First-principles data

formula  space group  case  measured  functional  remark  result
Na5AsO4Te  P4/nmm, tetragonal  -  -  PBEsol  -  mean atomic volume 20.1 Å³/atom
Pd7Cu4In  P-1, triclinic  (001) face, d_slab = 19.8 Å  -  SevenNet-0 (machine-learned potential)  -  E_surf 1.42 J/m^2
LaPtSn  P31m  Sb substituting for Sn, 1 in 9  -  PBEsol  -  D(E) averaged from about 0.4 eV below to about 0.4 eV above EF 0.458 states/eV per atom
Y4PdGa12  Im-3m  Sc substituting for Y, 25% Sc  -  TM  -  D(E) averaged from about 0.4 eV below to about 0.4 eV above EF 0.274 states/eV per atom
Y2SiSe  P4/mmm, tetragonal  -  -  optB88-vdW  -  D(E) averaged from about 0.4 eV below to about 0.4 eV above EF 0.264 states/eV per atom
Cd2SeTe  P4/nmm, tetragonal  (100) face, d_slab = 4.2 Å  -  r²SCAN+D4  -  VBM depth below vacuum 4.95 eV
MnCoGe  P-62m, hexagonal  (10-10) face, d_slab = 5.3 Å  -  HSE06  -  D(E) averaged from about 0.2 eV below to about 0.2 eV above EF 0.240 states/eV per atom; spin polarization near the Fermi level 17.65 %; largest on-site spin moment 3.973 μB
Ca3Ni2Zn2Sb4  P-3m1, trigonal  -  -  LDA  -  D(E) averaged from about 0.4 eV below to about 0.4 eV above EF 0.553 states/eV per atom
alpha-tin  Fd-3m, cubic  substitutional carbon, 1 out of 32  -  r²SCAN+SOC  -  D(E) averaged from about 0.4 eV below to about 0.4 eV above EF 0.104 states/eV per atom
Co4W2SiGe3  Amm2  -  -  r²SCAN  -  D(E) averaged from about 0.4 eV below to about 0.4 eV above EF 0.686 states/eV per atom; G_Hill 52.95 GPa; Young's modulus (Voigt–Reuss–Hill average) 146.3 GPa; ν (Hill average) 0.382; longitudinal sound velocity vl (polycrystalline) 5.057 km/s; polycrystalline shear wave velocity 2.210 km/s
H4CoO2Br2  C2/m, monoclinic  iodine substitutional on bromine, 1 out of 6  -  PBEsol  -  net spin magnetic moment per cell 9 μB; largest on-site spin moment 2.415 μB
MgCuP  P6_3mc, hexagonal  (11-20) face, d_slab = 3.9 Å  -  r²SCAN  -  VBM depth below vacuum 4.01 eV
YAuSi  P6_3mc, hexagonal  (11-20) face, d_slab = 10.6 Å  -  HSE06  doubtful  work function 3.99 eV
Sc2PtPd  P4/mmm  neutral Pd vacancy, 32-atom cell, from the pure elements  -  optB88-vdW  doubtful: it includes the strain energy of another functional's geometry  E_form 1.95 eV
Ag4Ga4Se7S  P1, triclinic  -  -  LAK  -  calculated energy gap 1.40 eV
Cu2GeSe3  P31m  Si substituting for Ge, 1 in 6  -  rMS-RPBEl  doubtful: it includes the strain energy of another functional's geometry  substitution energy -0.29 eV
Hf2ZrS4Se2  P-3m1  neutral Zr interstitial, 36-atom cell  -  M05-2X  -  calculated widest DOS gap near the Fermi level EF 0.225 eV; calculated electronic gap between occupied and empty levels 0.000 eV
CaOCl  -  neutral Cl vacancy in a sheet, 24-atom cell  -  HSE06  -  thickness between the outermost atoms 5.886 Å; mean outward relaxation of the nearest neighbours around the defect 0.177 Å; largest displacement of a host atom 0.443 Å
In5NAs3Sb  R3m, rhombohedral  (11-20) face, d_slab = 8.4 Å  -  r²SCAN  -  average nearest-neighbor distance 2.499 Å; vertical distance between the film's topmost and bottommost nuclei 7.867 Å; closest atom–atom distance 2.088 Å
NbPdSi  P-62m  (10-10) surface, 3.7 Å film  -  LDA  -  work function 4.74 eV
Sc2S  P4/nmm, tetragonal  neutral oxygen interstitial, supercell of 24 atoms  -  LDA  -  D(E) averaged from about 0.4 eV below to about 0.4 eV above EF 0.837 states/eV per atom
strontium sulphide  -  (001) film, about 15 Å thick, with zinc in place of the outermost strontium  -  LAK  -  VBM depth below vacuum 6.85 eV
ThCuAsO  P4/nmm, tetragonal  -  -  MACE-MPA-0 (machine-learned potential)  -  enthalpy of formation -2.00 eV atom⁻¹
Hf2Se3  R-3, rhombohedral  -  -  PET-MAD-S 1.6 (machine-learned potential)  -  mean atomic volume 23.0 Å³/atom
C-type lutetium pyrosilicate  -  hydrogen substitutional on oxygen (site 3 of 3), 1 out of 28  undoped Lu2Si2O7 (C2/m): optical gap 7.15 eV (10 K, exciton peak in synchrotron VUV luminescence excitation)  r²SCAN  -  calculated widest DOS gap near the Fermi level EF 3.026 eV; calculated electronic gap between occupied and empty levels 1.513 eV
Pd2AuZn  Fm-3m, cubic  -  -  vdW-DF3-opt1  doubtful: it includes the strain energy of another functional's geometry  enthalpy of formation -0.33 eV atom⁻¹
sodium tetraiodoaluminate  I-4, tetragonal  -  -  PBEsol  -  C33 5.74 GPa; C44 0.95 GPa; ν (Hill average) 0.419; longitudinal sound velocity vl (polycrystalline) 1.271 km/s; polycrystalline shear wave velocity 0.475 km/s; elastic-constant Debye temperature TD 45.06 K
Ti2Pt  -  (100) film, about 8 Å thick, with rhodium in place of the outermost platinum  -  PBEsol  -  calculated energy gap 0.00 eV
Mg4Au2Sn  R-3m  Pb substituting for Sn, 1 in 4  -  OFR2  -  D(E) averaged from about 0.4 eV below to about 0.4 eV above EF 0.332 states/eV per atom
CaAg2Ga2  P4/nmm  (100) surface, 8.6 Å film  -  r²SCAN  -  work function 3.89 eV
In2Al3As4Sb  Imm2, orthorhombic  -  -  PET-OMat-S+D3(BJ) (machine-learned potential)  -  polycrystalline shear wave velocity 2.569 km/s; elastic-constant Debye temperature TD 287.1 K
BaSrPd2P2  P-3m1, trigonal  (11-20) face, d_slab = 6.2 Å  -  r²SCAN  -  E_surf 0.99 J/m^2